- ilmenite CdTiO3 (R-3): GGA-PBEsol density 5.873 g/cm³, mean distance to the nearest neighbour 1.950 Å, lattice constant a 5.242 Å, lattice constant c 14.85 Å, mean distance from Cd to its 6 nearest neighbours 2.315 Å [observed: density 5.8 g/cm³ (ilmenite), a = 5.26, c = 14.94 Å (E2_2 (ilmenite type))]
- V4ON3 (Pm-3m): LDA density 6.507 g/cm³, mean distance to the nearest neighbour 2.029 Å, lattice constant a 4.058 Å, mean distance from O to its 6 nearest neighbours 2.029 Å, mean distance from N to its 6 nearest neighbours 2.029 Å
- TeSe3 (P3121): PBE+D3(BJ) density 5.713 g/cm³, mean distance to the nearest neighbour 2.509 Å, mean distance from Te to its 2 nearest neighbours 2.640 Å, mean distance from Se to its 2 nearest neighbours 2.526 Å
- NaLi4ReO6 (C2, #5): GGA-PBEsol density 4.936 g/cm³, mean distance to the nearest neighbour 1.975 Å, lattice constant a 5.091 Å, lattice constant b 8.989 Å, lattice constant c 5.207 Å, β of the conventional cell 109.9 °
- Ta4NbVN6 (P3, #143): r²SCAN density 11.88 g/cm³, mean distance to the nearest neighbour 2.071 Å, lattice constant a 5.174 Å, lattice constant c 5.737 Å, mean distance from Ta to its 3 nearest neighbours 2.116 Å, mean distance from Nb to its 3 nearest neighbours 2.045 Å
- Na2BiSbO4 (C2, #5): GGA-PBE density 5.691 g/cm³, mean distance to the nearest neighbour 2.143 Å, lattice constant a 7.519 Å, lattice constant b 7.507 Å, lattice constant c 5.814 Å, β of the conventional cell 128.4 °
- ordered YPtSn0.5Ge0.5 (P-4m2, #115): r²SCAN density 9.094 g/cm³, mean distance to the nearest neighbour 2.817 Å, mean distance from Sn to its 4 nearest neighbours 2.845 Å, mean distance from Ge to its 4 nearest neighbours 2.803 Å
- ordered Sr0.5Ca0.5Hf0.5Zr0.5O3 (I-4, #82): GGA-PBE density 6.002 g/cm³, mean distance to the nearest neighbour 2.177 Å, lattice constant a 5.729 Å, lattice constant c 8.318 Å, mean distance from Hf to its 6 nearest neighbours 2.081 Å, mean distance from Zr to its 6 nearest neighbours 2.101 Å
- lanthanum aluminate (Imma, #74): GGA-PBEsol density 6.580 g/cm³, mean distance to the nearest neighbour 2.010 Å, lattice constant a 5.340 Å, lattice constant b 7.540 Å, lattice constant c 5.363 Å, mean distance from Al to its 6 nearest neighbours 1.900 Å [observed: LaAlO3 (perovskite, R-3c): density 6.532 g/cm³ (from unit-cell volume)]
- ordered BTa0.5Nb0.5O4 (I-4m2, #119): GGA-PBE density 6.460 g/cm³, mean distance to the nearest neighbour 1.577 Å, lattice constant a 6.281 Å, lattice constant c 5.519 Å, mean distance from Nb to its 8 nearest neighbours 2.087 Å, mean distance from Ta to its 8 nearest neighbours 2.086 Å
- TaNbWP3 (Amm2): r²SCAN density 9.916 g/cm³, mean distance to the nearest neighbour 2.491 Å, lattice constant a 6.530 Å, lattice constant b 3.292 Å, lattice constant c 17.16 Å, mean distance from W to its 6 nearest neighbours 2.477 Å
- ordered PbTe0.5S0.5 (P4/mmm, #123): r²SCAN density 7.653 g/cm³, mean distance to the nearest neighbour 3.146 Å, mean distance from S to its 6 nearest neighbours 3.146 Å, mean distance from Te to its 6 nearest neighbours 3.146 Å
- ordered In0.5Al0.5GaO3 (R3, #146): GGA-PBEsol density 6.183 g/cm³, mean distance to the nearest neighbour 1.936 Å, lattice constant a 5.074 Å, lattice constant c 13.63 Å, mean distance from Al to its 6 nearest neighbours 1.932 Å, mean distance from Ga to its 6 nearest neighbours 2.020 Å
- Ta2NbAlCN3 (Pmm2): r²SCAN density 10.74 g/cm³, mean distance to the nearest neighbour 2.116 Å, lattice constant a 3.036 Å, lattice constant b 4.347 Å, lattice constant c 6.278 Å, mean distance from Nb to its 6 nearest neighbours 2.274 Å
- Zr12Co2AlInSb2 (P-6): GGA-PBEsol density 7.247 g/cm³, mean distance to the nearest neighbour 2.760 Å, lattice constant a 7.868 Å, lattice constant c 6.829 Å, mean distance from Al to its 9 nearest neighbours 2.939 Å, mean distance from In to its 9 nearest neighbours 2.991 Å
- MgZn2Si3N6 (P31m, #157): GGA-PBE density 4.128 g/cm³, mean distance to the nearest neighbour 1.791 Å, lattice constant a 5.327 Å, lattice constant c 5.293 Å, mean distance from Zn to its 4 nearest neighbours 2.001 Å, mean distance from Mg to its 4 nearest neighbours 2.015 Å
- AlIn3Ga2N6 (P1, #1): GGA-PBE density 6.085 g/cm³, mean distance to the nearest neighbour 1.992 Å, lattice constant a 5.464 Å, lattice constant b 5.854 Å, lattice constant c 5.856 Å, mean distance from In to its 4 nearest neighbours 2.179 Å
- La2YNbO7 (Ama2, #40): GGA-PBE density 5.950 g/cm³, mean distance to the nearest neighbour 2.130 Å, lattice constant a 7.747 Å, lattice constant b 7.560 Å, lattice constant c 10.89 Å, mean distance from La to its 4 nearest neighbours 2.428 Å
- Cu3AsS4 (Pmn2_1, #31): GGA-PBE density 4.338 g/cm³, mean distance to the nearest neighbour 2.292 Å, lattice constant a 7.484 Å, lattice constant b 6.496 Å, lattice constant c 6.201 Å, mean distance from As to its 4 nearest neighbours 2.291 Å [observed: density 4.43 g/cm³ (enargite), a = 7.413, b = 6.44, c = 6.158 Å (diffraction, on the paper's own axes)]
- Ta2WPtSi3Ge (Pm, #6): GGA-PBE density 11.98 g/cm³, mean distance to the nearest neighbour 2.522 Å, lattice constant a 4.808 Å, lattice constant b 4.179 Å, lattice constant c 6.269 Å, β of the conventional cell 99.05 °
- YSc2GaAlN5 (Cm, #8): GGA-PBEsol density 5.186 g/cm³, mean distance to the nearest neighbour 2.104 Å, lattice constant a 10.31 Å, lattice constant b 3.119 Å, lattice constant c 7.728 Å, β of the conventional cell 117.1 °
- InGaAlBP4 (Cm): GGA-PBEsol density 3.785 g/cm³, mean distance to the nearest neighbour 2.186 Å, lattice constant a 12.50 Å, lattice constant b 3.732 Å, lattice constant c 6.595 Å, β of the conventional cell 99.22 °
- ordered Sr0.25Ca0.75 (Pm-3m, #221): GGA-PBE density 1.910 g/cm³, mean distance to the nearest neighbour 3.997 Å, mean distance from Sr to its 12 nearest neighbours 3.997 Å, mean distance from Ca to its 12 nearest neighbours 3.997 Å
- ordered Si0.5Ge0.5C (P4/mmm, #123): GGA-PBE density 5.446 g/cm³, mean distance to the nearest neighbour 2.119 Å, mean distance from Ge to its 6 nearest neighbours 2.119 Å, mean distance from Si to its 6 nearest neighbours 2.119 Å
- ordered K0.5Na0.5Pt2Se1.5S1.5 (Cm, #8): GGA-PBE density 6.722 g/cm³, mean distance to the nearest neighbour 2.516 Å, lattice constant a 12.71 Å, lattice constant b 7.322 Å, lattice constant c 7.605 Å, β of the conventional cell 124.9 °
- Zn3SnTe4 (Pm-3m, #221): GGA-PBEsol density 6.905 g/cm³, mean distance to the nearest neighbour 2.916 Å, lattice constant a 5.833 Å, mean distance from Sn to its 6 nearest neighbours 2.916 Å, mean distance from Zn to its 6 nearest neighbours 2.916 Å
- sinoite (disilicon dinitride oxide): GGA-PBEsol density 2.772 g/cm³, mean distance to the nearest neighbour 1.671 Å, lattice constant a 8.931 Å, lattice constant b 5.521 Å, lattice constant c 4.868 Å, mean distance from Si to its 4 nearest neighbours 1.706 Å [observed: density 2.81 g/cm³ (orthorhombic, theoretical (full) density), a = 8.871, b = 5.491, c = 4.85 Å (diffraction, on the paper's own axes)]
- Na9SbP2 (Immm): GGA-PBEsol density 2.414 g/cm³, mean distance to the nearest neighbour 3.011 Å, lattice constant a 5.034 Å, lattice constant b 7.081 Å, lattice constant c 15.07 Å, mean distance from P to its 8 nearest neighbours 3.015 Å
- ordered CsPbCl1.5IBr0.5 (Pmmm, #47): GGA-PBEsol density 4.564 g/cm³, mean distance to the nearest neighbour 3.132 Å, lattice constant a 5.603 Å, lattice constant b 6.298 Å, lattice constant c 11.55 Å, mean distance from Br to its 2 nearest neighbours 2.976 Å
- La2YScO6 (Cm, #8): LDA density 6.191 g/cm³, mean distance to the nearest neighbour 2.177 Å, lattice constant a 13.03 Å, lattice constant b 3.745 Å, lattice constant c 6.330 Å, β of the conventional cell 118.1 °
- ordered Ta0.5Nb0.5Mo0.5W0.5As4 (Cm, #8): r²SCAN density 9.079 g/cm³, mean distance to the nearest neighbour 2.579 Å, lattice constant a 13.61 Å, lattice constant b 3.381 Å, lattice constant c 9.224 Å, β of the conventional cell 96.67 °
- ReMoWO9 (P3m1, #156): r²SCAN density 6.207 g/cm³, mean distance to the nearest neighbour 1.875 Å, lattice constant a 5.360 Å, lattice constant c 6.558 Å, mean distance from W to its 6 nearest neighbours 1.906 Å, mean distance from Mo to its 6 nearest neighbours 1.903 Å